First-principles data

crystal & symmetry & case & theory & remark & result & expt. \\
\hline
C₂₆H₁₈Se₂ & P1̄, triclinic & - & MGGAC & doubtful & harmonic average of the effective mass of holes over crystal directions 4.019 mₑ & - \\
NiTa₃ & Pm3̄n, cubic & - & AM05 & - & calculated energy gap 0.00 eV & - \\
NiPtRhOs & Pmmm, orthorhombic & - & WC & - & density of electronic states g(E) within roughly 0.2 eV on either side of the Fermi level 1.427 states/eV per atom; mean Fermi velocity ⟨v_F⟩ 3.179 10⁵ m/s & - \\
Ag₅Pd₄ & C2/m, monoclinic & - & GGA-PBEsol & - & R at 589 nm 60.63 %; index of refraction n for 589 nm light 2.261; extinction coefficient k at 589 nm 3.513; extinction coefficient k at 193 nm 1.356 & - \\
ordered In₂.₅Ga₀.₅Te₄ & I4̄, tetragonal & uniaxial [001] strain of +3%, laterally clamped & r²SCAN & - & density of electronic states g(E) within roughly 0.4 eV on either side of the Fermi level 0.309 states/eV per atom; E_strained − E_unstrained 3.635 meV per atom; tension-positive uniaxial stress 1.107 GPa & - \\
Be4CdSnS6 & P2/m & - & HSE12s & doubtful: it relaxed to a cell whose proportions differ from the given one's by over 8% & calculated lowest direct band-gap energy E_dir 1.410 eV & - \\
USb2 & Pnma & - & AM05 & doubtful: it includes the strain energy of another functional's geometry & ΔH_f -0.13 eV/atom & USb2 (P4/nmm): formation enthalpy -173.6 kJ/mol (298.15 K, direct reaction calorimetry) \\
Ga₄CaO₇ & C2/c, monoclinic & +1.5% uniaxial deformation along [010] & DD-r²SCANH & - & calculated energy gap 5.85 eV & - \\
In₅IrYb & P4/mmm, tetragonal & - & r²SCAN & - & volume 22.8 Å^3/atom & volume 22.57 Å³/atom (diffraction) \\
V₃Ca₂O₈ & C2/m, monoclinic & (001)-plane biaxial strain: +1.5% & r²SCAN & - & net magnetization 0.23 μ_B/atom & - \\
Sc₂BaTe₄O₁₂ & P1̄, triclinic & - & LAK & - & calculated energy gap 4.00 eV & - \\
AlGa₄Ir & I4/mcm, tetragonal & (001)-plane biaxial strain: -3.6% & r²SCAN+rVV10 & doubtful: the average over energy may be far from the value at the Fermi level itself, and can even change the other way & density of electronic states g(E) within roughly 0.4 eV on either side of the Fermi level 0.354 states/eV per atom & - \\